Compound; Symmetry; Theory; Volume per atom [Å³/atom]; experiment
Li₂Se (lithium selenide); No. 186; r2SCAN+D4; 17.2; Li2Se (Fm-3m): volume 18.05 Å³/atom (diffraction)
cesium potassium yttrium chloride (Cs₂KYCl₆); No. 225; r2SCAN; 35.0; -
lithium strontium phosphide (LiSrP); No. 62; LAK; 21.9; -
Ti₂SiB₂; No. 194; r2SCAN; 11.3; -
MnPO₄ (manganese(III) phosphate); No. 82; r2SCAN+U; 13.2; -
cubic perovskite potassium trifluoroberyllate; -; HSE06; 10.1; -
lead beryllium oxide (Pb₂BeO₃); No. 155; r2SCAN+rVV10; 19.1; -
Sc₂TiPt₅ intermetallic; No. 139; PBE; 16.4; -